Simulation summary

When NaMg3ZnPAs2 (space group Pmm2) is calculated with PET-OMat-S+D3(BJ) (machine-learned potential), the average volume per atom is 21.5 Å3/atom.
When tetragonal WGe2 (tungsten digermanide) (space group #139) is calculated with LDA, the average volume per atom is 14.6 Å3/atom.
We ran vdW-DF3-opt2 on alpha-plumbic oxide (+1% uniaxial strain along [100]) and found that its average volume per atom is 13.9 Å3/atom. Experiment gives unstrained PbO2 (Pbcn) a volume of 13.49 Å³/atom (diffraction).
When cubic Y4O (space group #221) is calculated with PBEsol, the average volume per atom is 23.2 Å3/atom.
We ran r2SCAN on orthorhombic NbTaHfC3 (space group #44) and found that its average volume per atom is 11.6 Å3/atom.
When Fr6Se2IBr (space group P-6m2) is calculated with HSE12, the average volume per atom is 60.7 Å3/atom.
When trigonal ZnHgCdSe3 (space group #156) is calculated with PET-MAD-S 1.6 (machine-learned potential), the average volume per atom is 27.0 Å3/atom.
We ran PBEsol on rhombohedral Al4P2AsSb (space group #160) (-1.5% biaxial strain in the (0001) plane) and found that its average volume per atom is 22.6 Å3/atom.
When tetragonal PtHfSr (space group #129) is calculated with LAK, the average volume per atom is 28.0 Å3/atom.
When changchengite (BiIrS) is calculated with PET-MAD-S 1.6 (machine-learned potential), the average volume per atom is 19.8 Å3/atom.
We ran HSE06+D3 on rhombohedral GeCl3 (space group #148) and found that its average volume per atom is 32.9 Å3/atom.
When monoclinic InLi2Na3O4 (space group #5) is calculated with WC, the average volume per atom is 14.3 Å3/atom.
When trigonal Cd4SSeTe2 (space group #156) is calculated with PBEsol+D3(BJ), the average volume per atom is 28.9 Å3/atom.
We ran HSE06 on RhCuTe4 (space group P2/m) and found that its average volume per atom is 25.5 Å3/atom.
We ran PBEsol on trigonal ZnMgS2 (space group #156) (+2% uniaxial strain along [1-100]) and found that its average volume per atom is 21.0 Å3/atom.
We ran LDA on rhombohedral Zn3MgSe3Te (space group #160) and found that its average volume per atom is 24.2 Å3/atom.